DFT results

compound  symmetry  case  method  remark  computed electronic band gap [eV]  measured
Sr2SnO2S2  C2/m  -  r²SCAN  -  2.91  -
B2 LuCd  -  (110) facet, 12.8 Å thick  HSE  -  0.00  -
Co2PtNi2  C2/m  (001) surface, 12.1 Å film  HSE  -  0.00  -
CdZn2STeSe  Cm  -  vdW-DF-C09  -  0.89  -
Mg2CdSe3  Cc  -  HSE  -  2.82  -
Ag3ZnAl6  P-3m1  -  HSE  -  0.00  -
TiCuSn4  P4/mcc  -  HSE  -  0.00  -
Al2MoO6  P42/mnm  (001) facet, 12.9 Å thick  r²SCAN  -  1.54  -
GaO  -  slab model of the (110) surface, ca. 9 Å thick  N12  doubtful: a missing or small moment may come from starting with too little spin, or none  0.00  -
Ga2NP  Cm  (010) facet, 8.8 Å thick  HSE  -  1.37  -
AsNO  Cc  -  DD-RSH-CAM  -  5.42  -
beta-PtO2  -  -  LDA  -  0.52  PtO2 (P-3m1): band gap 1.8 eV (nanostructure, quoted from Jin et al.)